EAM (force field) predicts that CoAgAl2 (P3m1) (remark: doubtful: it relaxed to a cell whose proportions differ from the given one's by over 8%; without LO-TO splitting) has a highest Γ-point phonon frequency of 304 1/cm.
PBEsol gives a 2D slab of Bi2SeTe2 an ionization potential of 5.43 eV.
In experiments on Fe (Im-3m), the ordered moment is 2.2 μB (for Fe, neutron scattering). LDA gives bcc Fe a mean density of states in a window of roughly ±0.2 eV centred on EF of 1.027 states/eV per atom, an average band velocity magnitude at EF of 3.957 10⁵ m/s, a spin polarization near EF of 43.59 % and a largest local magnetic moment (spin contribution) of 2.137 μ_B.
When PbTiO3 (P4mm) at ambient pressure is measured, the volume is 12.68 Å³/atom (298 K, diffraction). PBE gives cubic PbTiO3 (Pm-3m) (at 7.5 GPa) an atomic volume of 12.0 Å³ per atom.
PET-OMat-S (machine-learned potential) predicts that CrNbTiN3 (P-3m1) (ordered P-3m1 structure with 33% unlike-atom pairs) has an E_f of -1.05 eV/atom.
PBEsol gives CuNa2LiSe2 (P-6m2) ((0001) biaxial strain, ε = -1%) an atomic volume of 19.5 Å³ per atom.
PBE+D4 gives GaLuO3 (Cm) a calculated smallest valence-to-conduction band gap at the same k-point of 2.574 eV.
PBEsol gives MnCdSSe (Cm) ((001) biaxial strain, ε = -1%) a net magnetization of 1.25 μB/atom.
PBE predicts that Al2Mo (I4_1/amd) (under 6 GPa pressure) (remark: doubtful: the average over energy may be far from the value at the Fermi level itself, and can even change the other way) has a mean density of states in a window of roughly ±0.4 eV centred on EF of 0.755 states/eV per atom.
revPBE predicts that SiO2 (Fd-3m) (at 1.5 GPa) (remark: doubtful) has a directional harmonic mean hole mass ⟨1/mh*⟩⁻¹ of 1.300 m0.
AM05 predicts that TiS2 (P-3m1) (+2.4% [1-100] uniaxial strain, lateral dimensions fixed) (remark: doubtful) has a mean density of states in a window of roughly ±0.2 eV centred on EF of 0.174 states/eV per atom.
SevenNet-l3i5 (machine-learned potential) predicts that NiPdFeMn (Pmmm) has an E_f of -0.05 eV/atom.